DFT results

Crystal, Symmetry, Theory, Onset of strong absorption (10 per μm) [eV], Reflectance at 589 nm [%], Refractive index at 589 nm, Extinction coefficient at 589 nm, Refractive index at 193 nm, Extinction coefficient at 193 nm, expt.
kesterite Cu2ZnGeS4, I-4, r2SCAN, 1.831, 29.80, 3.048, 0.990, 2.817, 1.438, "refractive index = 2.65 (at 886 nm, variable-angle spectroscopic ellipsometry)"
NiAs-type BaO, -, PBEsol, 3.696, 16.11, 2.341, 0.000, 2.445, 1.294, BaO (Fm-3m): refractive index = 1.9 (at 589 nm)